We ran DFT-HSE06 on Ga₂SbBi [#115] (constrained to the In₂SbBi lattice) and found that its calculated energy band gap is 0.00 eV.
We ran DFT-HSE06 on LaPbO₂Cl [#107] and found that its calculated energy band gap is 4.10 eV.
When tetragonal barium dioxide (strained +2.4% in shear between [001] and [110]) is calculated with PBEsol0, the calculated energy band gap is 4.44 eV.
We ran r2SCAN+rVV10 on Nb₅Ag [#65] (constrained to the Nb₅Cu lattice) and found that its calculated energy band gap is 0.00 eV.
In experiments on unstrained AgAlO2 (R-3m), the optical gap is 3.6 eV (powder, diffuse reflectance). We ran DD-RSH-CAM on delafossite silver aluminium oxide [#166] (biaxially strained by -0.5% in the (0001) plane) and found that its calculated energy band gap is 3.39 eV.
We ran DFT-HSE06 on Sc3CoIn2 [P4/mmm] (+2.4% biaxial strain in the (110) plane, other dimensions held) and found that its calculated energy band gap is 0.00 eV.
We ran B3LYP on Ca₂AuSb [#225] (constrained to the Ca₂AuBi lattice) and found that its calculated energy band gap is 0.91 eV.
We ran optB86b-vdW on CuAl₅ [#12] and found that its calculated energy band gap is 0.00 eV.
We ran DFT-HSE06 on TiV₂MoO₆ [#146] (+2.4% (112̄0) biaxial strain, out-of-plane dimension fixed) (remark: doubtful) and found that its calculated energy band gap is 0.81 eV.
We ran LDA+SOC on LaPdZnGe₂ [#119] (+2% (110) biaxial strain, out-of-plane dimension fixed) and found that its calculated energy band gap is 0.00 eV.
When MgAg₂Sn [#123] is calculated with HISS, the calculated energy band gap is 0.00 eV.
We ran DFT-HSE06 on NaCdP [#216] (constrained to the NaCdAs lattice) and found that its calculated energy band gap is 0.56 eV.